Task: estimate the DFT (LDA) result for Heusler TiRu2Sn (Fm-3m).
Answer: mean atomic volume 14.7 Å^3/atom

Task: estimate the r²SCAN+rVV10 result for NbCu (P4/mmm).
Answer: mean atomic volume 14.6 Å^3/atom

Task: estimate the PET-MAD-S 1.6 (machine-learned potential) result for Mo2RhIr (Pmmm).
Answer: mean atomic volume 14.7 Å^3/atom

Q: What does BEEF-vdW give for Cs2K3NaH4F2 (C2)?
A: The mean atomic volume is 25.3 Å^3/atom.

Q: What does SCAN+rVV10 give for YNi2P2 (P-3m1)?
A: The mean atomic volume is 15.4 Å^3/atom.

Task: estimate the r²SCAN+SOC result for HfV3P2 (I4mm) (+1.5% biaxial strain in the (110) plane).
Answer: mean atomic volume 14.3 Å^3/atom

Task: estimate the PET-OMat-S (machine-learned potential) result for Hf2Pb (I4/mcm).
Answer: mean atomic volume 23.4 Å^3/atom

Q: What does DFT-r2SCAN give for MgAu2Al (Cm)?
A: The mean atomic volume is 17.0 Å^3/atom.

Q: What does DFT-r2SCAN give for TaNb3V4Al4 (Pmm2) (+0.5% biaxial strain parallel to (001))?
A: The mean atomic volume is 15.6 Å^3/atom.

Task: estimate the DFT-r2SCAN result for Ta3NbTi2C6 (P3m1).
Answer: mean atomic volume 10.8 Å^3/atom

Q: What does MS-PBEl give for CdGaSbSe (R3m) (-2% biaxial strain parallel to (0001))?
A: The mean atomic volume is 28.5 Å^3/atom.

Task: estimate the DFT-r2SCAN result for Zr6N2O (P-31m).
Answer: mean atomic volume 16.3 Å^3/atom

Task: estimate the DFT-r2SCAN result for AgIn (Amm2).
Answer: mean atomic volume 22.1 Å^3/atom

Task: estimate the BLYP result for BaPdSi3 (Fmm2).
Answer: mean atomic volume 21.8 Å^3/atom

Task: estimate the SCAN+rVV10 result for 1T-TiTe2 (P-3m1) (+1% strain applied along the [1-100] axis).
Answer: mean atomic volume 27.3 Å^3/atom
As measured, unstrained TiTe2 (P-3m1) has a volume of 26.76 Å³/atom (diffraction).

Task: estimate the r²SCAN+D3(BJ) result for SiMoO5 (C2/c).
Answer: mean atomic volume 12.2 Å^3/atom

Task: estimate the MS-B86bl result for Mn (R-3m).
Answer: mean atomic volume 10.4 Å^3/atom
Experimentally, Mn (I-43m) has a volume of 12.20 Å³/atom (diffraction).

Q: What does DFT-HSE06 give for InAl3N3Sb (P3m1)?
A: The mean atomic volume is 15.7 Å^3/atom.

Q: What does AM05 give for SrCu2Al3 (P6/mmm)?
A: The mean atomic volume is 17.7 Å^3/atom.

Task: estimate the vdW-DF2 result for TaW4Ru (Cmm2).
Answer: mean atomic volume 17.1 Å^3/atom

Task: estimate the DFT-PBEsol result for Ti2Ge3C5 (P3m1).
Answer: mean atomic volume 12.3 Å^3/atom

Task: estimate the r²SCAN+SOC result for CdTl4P4S (R3m) (at 1.5 GPa).
Answer: mean atomic volume 26.3 Å^3/atom

Task: estimate the DFT-PBEsol result for Li3O (P-31m).
Answer: mean atomic volume 14.4 Å^3/atom

Q: What does r²SCAN0 give for Ba4Pb2BiAsSb2 (Pm)?
A: The mean atomic volume is 41.0 Å^3/atom.